Simulation summary

Hg2ZnCdSe3Te [Cm] was studied in r2SCAN meta-GGA, where its maximum phonon frequency at Γ (simulation cell) equals 188.8 cm^-1 and its alloy formation enthalpy from the Cm parent compounds CdZn3Se3Te and CdHg3Se3Te equals 9.529 meV atom⁻¹.
Within DFT (PBEsol), Pb4Ge2SeTe5 [P3m1] (on the lattice of Pb4Sn2SeTe5) is found to have a calculated direct band gap of 0.719 eV.
Within DFT (PBEsol), CaV2O5 [Pmmn] is found to have a length of lattice vector a of 3.556 angstrom, a lattice parameter b of 11.27 angstrom, a lattice parameter c of 4.883 angstrom, a crystallographic density Dx of 3.766 g/cc and an average nearest-neighbor distance of 1.835 angstrom. In the lab, it shows a = 3.6 Å (X-ray diffraction, on the paper's own axes).
Within r2SCAN-L, 1T-palladium diselenide [P-3m1] (at 10 GPa) is found to have a mean density of states in a window of roughly ±0.2 eV centred on EF of 0.420 states/eV per atom and a mean carrier speed at the Fermi energy of 5.671 10⁵ m/s.
InK3Cl6 [R-3] was studied in HSE06 hybrid DFT, where its atomic volume equals 31.7 A^3/atom. Measurements on InK3Cl6 (P21/c) find a volume of 27.65 Å³/atom (295 K, diffraction).
Within DFT (PBEsol), δ-hafnium(III) nitride (+0.8% uniaxial strain along [111]) is found to have a ρλ figure of merit for basal-plane transport of 6.601 10⁻¹⁶ Ω m², a bulk resistivity × MFP, c direction of 6.356 10⁻¹⁶ Ω m², an energy relative to the unstrained structure of 0.671 meV atom⁻¹ and a σ (uniaxial, tension positive) of 2.418 GPa.
Within HSE06 hybrid DFT, Cd3BeSe4 [R3m] is found to have a lowest ω_opt(Γ) (< 0 if imaginary) of 29.83 cm^-1.
CuMgCa [I4mm] was studied in PET-OMat-S (machine-learned potential), where its bulk modulus B0 equals 38 GPa.
Within r2SCAN meta-GGA, LaInGaSn [Pmmm] is found to have an E_f of -0.56 eV/atom.
Within DD-PBE0, SnIrZrLi [F-43m] is found to have a calculated direct band gap of 2.267 eV.
cubic antiperovskite Sr3GeO was studied in MACE-MPA-0+D3(BJ) (machine-learned potential), where its atomic volume equals 24.8 A^3/atom. When Sr3GeO (Pnma) is measured, the volume is 25.73 Å³/atom (diffraction).
BeTe (beryllium telluride) [F-43m] (-2.25% uniaxial strain along [110]) was studied in PET-OMat-S (machine-learned potential) (remark: without LO-TO splitting), where its maximum zone-center phonon frequency (no LO-TO splitting) equals 473 cm^-1. Experiment gives BeTe (F-43m) a highest zone-centre phonon of 461 cm⁻¹ (film, Raman scattering).
Within HSE06+D3(BJ), Mo2HfWS8 [P-6m2] (on the lattice of WTiMo2S8) is found to have a calculated band gap of 0.00 eV.
Within r2SCAN meta-GGA, 3R-silver aluminium oxide is found to have an E − E(P63/mmc) of -0.02 meV atom⁻¹.
Within r2SCAN meta-GGA, Zr2CuAl [I4/mmm] is found to have an atomic volume of 18.3 A^3/atom.
Within HSEsol, Ru5TaSi4 [P4/mmm] (at 8 GPa) is found to have an atomic volume of 12.3 A^3/atom.
Within r2SCAN meta-GGA, NbCrN [P4/nmm] (+2% uniaxial strain along [001]) (remark: without LO-TO splitting) is found to have a maximum zone-center phonon frequency (no LO-TO splitting) of 571 cm^-1.
Within HSE06 hybrid DFT, Co2CaSiGe [I4mm] (remark: without LO-TO splitting) is found to have a maximum zone-center phonon frequency (no LO-TO splitting) of 406 cm^-1.
Within HSE06 hybrid DFT, CdHe2TiF6 [Fm-3m] is found to have a calculated band gap of 7.06 eV.
Within PBE0, PbSiO4 [I-4] is found to have a calculated band gap of 4.35 eV.
MgPd2 [Fd-3m] was studied in DFT (PBEsol), where its bulk modulus B0 equals 132 GPa.
Within HSE06 hybrid DFT, TaLaBa2O6 [R-3] is found to have a length of lattice vector a of 6.141 angstrom, a lattice parameter c of 14.79 angstrom, a crystallographic density Dx of 7.120 g/cc and an average nearest-neighbor distance of 2.179 angstrom.
Within DFT-LDA, Ga4NAs2Sb [I-42m] is found to have an E_f of -0.25 eV/atom.
Within B3LYP, ZnCu2SiS2Te2 [C2] is found to have a calculated band gap of 1.89 eV.
Within HSE06 hybrid DFT, TiBiCuS4 [Imma] is found to have an atomic volume of 21.0 A^3/atom.
Within HSE06 hybrid DFT, Pt2B [P63/mmc] (+2.25% biaxial strain in the (0001) plane) (remark: doubtful) is found to have an energy relative to the unstrained structure of 12.46 meV atom⁻¹.
Within DFT (PBEsol), YRbSTe [R3m] (on the lattice of CsYSTe) is found to have a static dielectric constant κ of 14.5.
Ta5As2P3 [P-6m2] was studied in PET-OMat-S (machine-learned potential), where its E_f equals -0.76 eV/atom.
Within r2SCAN+rVV10, molybdic anhydride-II (+1.5% biaxial strain in the (001) plane) is found to have a first-shell O bond distance (max.) of 1.959 angstrom and a (001) out-of-plane strain of -2.008 %.
Within GAM, GaLaLi2O4 [I-42m] is found to have a directionally averaged hole effective mass (harmonic mean) of 1.682 m_0, a modulus of rigidity (Hill average) of 40.95 GPa, a Young's modulus E in the Hill approximation of 105.9 GPa, a single-crystal elastic constant C11 of 199.8 GPa and a single-crystal elastic constant C12 of 65.73 GPa.
Within HSE06 hybrid DFT, ordered Zn0.5Cd0.5As2 [P2/m] is found to have an atomic volume of 20.8 A^3/atom.
Within DFT (PBEsol), layered perovskite dirubidium manganese tetrafluoride (remark: not the ground state; without LO-TO splitting) is found to have a maximum zone-center phonon frequency (no LO-TO splitting) of 351 cm^-1.